A neutral Rb vacancy in RbGaPH [P3m1] (36-atom supercell, elemental reference states) was studied in mBEEF (remark: doubtful: it includes the strain energy of another functional's geometry), where its defect formation energy equals 2.16 eV.
Na substituting for Co in TaCo2 [Fd-3m] (1 in 16) was studied in DFT (r2SCAN) (remark: doubtful: it includes the strain energy of another functional's geometry), where its substitutional energy equals 4.09 eV.
A neutral H interstitial in Mg3Sc4Ru [P4/mmm] (32-atom cell, from the pure elements) was studied in r2SCAN+SOC (remark: doubtful: it includes the strain energy of another functional's geometry), where its defect formation energy equals -0.54 eV.
The (110) surface of MnFe2Ni [P4mm] (6.9 Å slab) was studied in hybrid DFT (HSE06) (remark: doubtful), where its work function Φ equals 4.24 eV.
NaLiMnI4 [I-4] was studied in vdW-DF-C09 (remark: doubtful: it includes the strain energy of another functional's geometry), where its E_f equals -1.17 eV atom⁻¹.
Neutral interstitial H in Mg4Pd3 [R-3] (28 atoms per supercell) was studied in r2SCAN+SOC, where its DOS within ~0.4 eV of E_F equals 0.344 states/eV per atom.
Within SevenNet-l3i5 (machine-learned potential), La3O8 [P-31m] is found to have an E_f of -1.61 eV atom⁻¹.
CsRbOsO4 [I-4] was studied in DFT-PBEsol, where its static dielectric constant ε_0 equals 5.1.
Within DFT-PBEsol, a Mn-on-Ti substitution (site 2 of 3) in Hf4Ti3C3N4 [R3m] (with 16.7% manganese) is found to have a DOS within ~0.4 eV of E_F of 0.329 states/eV per atom, a spin polarisation near the Fermi level of -17.52 %, a total spin moment m_s of the cell of 1.631 μB and a maximum local spin moment of 1.663 μB.
Within DFT (r2SCAN), a P-on-C substitution (site 1 of 2) in Nb4GaC3 [P63/mmc] (with 4.17% phosphorus) is found to have a DOS within ~0.4 eV of E_F of 0.314 states/eV per atom.
Within DFT (r2SCAN), a Hf-on-Sc substitution in half-Heusler ScNiSb (with 25% hafnium) is found to have an a-axis length of 6.078 Å, an average bond length at the dopant site (4 nearest neighbors) of 2.589 Å and a change in average atomic volume of -0.293 %.
Ga substituting for In (site 3 of 4) in In4Al4P7As [Pm] (1 in 8) was studied in DFT (r2SCAN), where its a-axis length equals 6.960 Å, its b-axis length equals 4.018 Å, its unit-cell parameter c equals 13.35 Å, its average bond length at the dopant site (4 nearest neighbors) equals 2.422 Å and its change in average atomic volume equals -1.390 %.
Within DFT-PBEsol, Ta4V9 [R-3m] is found to have a DOS within ~0.4 eV of E_F of 1.125 states/eV per atom.
Within hybrid DFT (HSE06), InGaS3 [P61] is found to have an a-axis length of 6.807 Å and a unit-cell parameter c of 18.14 Å. Measurements on it find a = 6.6, c = 17.9 Å (hexagonal, single crystal, 100 K, single-crystal X-ray diffraction).
Li substituting for Mg in MgPt6Pd [Fm-3m] (1 in 4) was studied in hybrid DFT (HSE06) (remark: doubtful), where its substitutional energy equals 0.79 eV.
A neutral S antisite on the Se site (next to 4 Zn) in Cd2Zn3S2Se3 [Imm2] (30-atom supercell, elemental reference states) was studied in hybrid DFT (HSE06) (remark: doubtful: it includes the strain energy of another functional's geometry), where its defect formation energy equals -0.11 eV.
Within DFT (LDA), a neutral Al vacancy in Mg3ZnAl3Ge2 [P31m] (27 atoms per supercell) is found to have a DOS within ~0.4 eV of E_F of 0.292 states/eV per atom.
A Nb-on-Zn substitution in LN-type ZnSnO3 (sublattice concentration 1/8) was studied in hybrid DFT (HSE06) (remark: doubtful: it includes the strain energy of another functional's geometry), where its substitutional energy equals 0.95 eV.
Within DFT-PBEsol, the (100) surface of ZrTi3N4 [I4/mmm] (10.8 Å slab) is found to have a work function Φ of 2.73 eV.
A neutral Cs vacancy in Cs2KRhF6 [Fm-3m] (40-atom cell, from the pure elements) was studied in r2SCAN+D3(BJ)-ATM, where its defect formation energy equals 4.80 eV.
A neutral O vacancy in Ba2YAuO6 [Fm-3m] (40-atom supercell, elemental reference states) was studied in DFT (LDA) (remark: doubtful: it includes the strain energy of another functional's geometry), where its defect formation energy equals 2.21 eV.
Within hybrid DFT (HSE06), the (11-20) surface of PdAu3Sn6 [P3m1] (9.0 Å slab) (remark: doubtful: it includes the strain energy of another functional's geometry) is found to have a surface energy σ of 0.56 J m⁻².
A Co-on-Nb substitution in NbO [Pm-3m] (sublattice concentration 1/12) was studied in DFT-PBEsol, where its DOS within ~0.4 eV of E_F equals 0.414 states/eV per atom, its spin polarisation near the Fermi level equals 1.98 %, its total spin moment m_s of the cell equals 1.516 μB and its maximum local spin moment equals 1.462 μB.
A neutral Se vacancy (site 2 of 3) in a sheet of In4S2Se3Te (20 atoms per supercell) was studied in r2SCAN+SOC (remark: doubtful), where its EA equals 5.36 eV.